DFT results

At the DFT-LDA level, NbMo5 (space group #65) shows a volume of 15.4 Å³/atom.
At the r2SCAN meta-GGA level, thiospinel CuCr2S4 (at 1.5 GPa) shows a volume of 16.7 Å³/atom. In experiments on CuCr2S4 (Fd-3m) at ambient pressure, the volume is 16.88 Å³/atom (diffraction).